Crystal  Symmetry  experiment  Theory  Remark  Highest phonon wavenumber at q = 0 (without LO–TO splitting) [cm^-1]
As2Ca2Cd  Cmc2_1  -  r²SCAN+rVV10  without LO-TO splitting  249
BaGaGeH  P3m1  -  r2SCAN  without LO-TO splitting  1206
AsCsF4O  P2_1/c  -  r2SCAN  without LO-TO splitting  760
O6RuSr2Zn  C2/m  -  r2SCAN  has imaginary modes; without LO-TO splitting  749
GaInSSe  P-3m1  -  r²SCAN+rVV10  without LO-TO splitting  306
InO4Ta  Cmmm  InO4Ta (P2/c): highest zone-centre phonon = 829 cm⁻¹ (powder, Raman scattering)  r2SCAN  has imaginary modes; without LO-TO splitting  812
C12H8Cl2MnN4  P2_1/c  -  r²SCAN+rVV10  without LO-TO splitting  3218
AlMnS4Y  Imma  -  r2SCAN  without LO-TO splitting  391